MgCdZn2O4 (P1), P1 order with 47% unlike pairs; SevenNet-l3i5 (machine-learned potential); E_f -1.61 eV/atom
ordered W0.5Mo0.5S0.75Se1.25 (Pm); PBE+D3(BJ); shortest W nearest-neighbour distance 2.399 Å; longest W–neighbour distance in the first coordination sphere 2.538 Å
MgHfZr2 (Pmm2), external pressure of 6 GPa; DFT-PBEsol; lattice parameter a 3.000 Å; b lattice parameter 5.070 Å; lattice constant c 5.391 Å; mass per unit volume 7.801 g/cm³; avg. NN distance rNN 3.000 Å; shortest Zr nearest-neighbour distance 3.000 Å
zinc-blende CuCl, under uniaxial strain of +1.5% in the [110] direction; DFT-PBE (remark: without LO-TO splitting); highest-frequency Γ mode without LO–TO splitting 136 1/cm [experiment: unstrained CuCl (F-43m): highest zone-centre phonon 173 cm⁻¹ (single crystal, 80 K, Raman)]
ordered Sn0.5GeSi1.5N4 (Pm), (010) biaxial strain, ε = +2.4%; PET-MAD-S 1.6 (machine-learned potential); cell volume per atom 12.4 Å³ per atom
TaRuIrCo (Pmmm), under uniaxial strain of +0.8% in the [100] direction; MS2; average DOS within approximately ±0.2 eV of the Fermi level 0.733 states/eV per atom; average Fermi velocity 4.085 10⁵ m/s
trigonal Se (P3_221); DFT-PBE; single-crystal elastic constant C33 72.09 GPa; single-crystal elastic constant C44 14.01 GPa; Poisson's ratio from the Hill-averaged bulk and shear moduli 0.221; transverse acoustic velocity vT in polycrystalline form 1.249 km/s [experiment: C33 74.1 GPa (hexagonal, single crystal, 300 K), C44 14.8 GPa (trigonal, single crystal, 298 K), Poisson's ratio 0.27 (trigonal, isotropic value calculated from elastic data); Se (amorphous): transverse speed of sound 0.96 km/s (290 K)]
3C-Ag; DFT-PBEsol; bulk modulus B 119 GPa [experiment: bulk modulus 103.6 GPa (fcc, 298 K)]
YLuB4C4 (P4/m); DFT-r2SCAN; E_f -0.56 eV/atom
CrWN2 (Imm2); AM05; cell volume per atom 9.1 Å³ per atom
TlNb4O5F (P4/mmm); DFT-PBEsol; cell volume per atom 13.2 Å³ per atom
TiVCd (I4mm); DFT (LDA); average DOS within approximately ±0.2 eV of the Fermi level 1.035 states/eV per atom; average Fermi velocity 2.499 10⁵ m/s
CaTiFe4 (F-43m); MACE-MPA-0 (machine-learned potential); cell volume per atom 14.6 Å³ per atom
CrWVO6 (P-42_1m), (001) biaxial strain, ε = +1.2%; MACE-MPA-0 (machine-learned potential); cell volume per atom 11.3 Å³ per atom
Ta2O5 (Cmmm), (001) biaxial strain, ε = +2.25%; PET-MAD-S 1.6 (machine-learned potential); elastic strain energy 22.18 meV atom⁻¹; mean in-plane stress (negative in compression) 10.95 GPa
Ni (Fm-3m); DFT-PBE; average DOS within approximately ±0.2 eV of the Fermi level 1.699 states/eV per atom; average Fermi velocity 2.813 10⁵ m/s; spin polarisation in the vicinity of the Fermi level -79.57 %; maximum local spin moment 0.674 μ_B [experiment: ordered moment 0.6 μB (fcc, for Ni, 0 K, neutron diffraction)]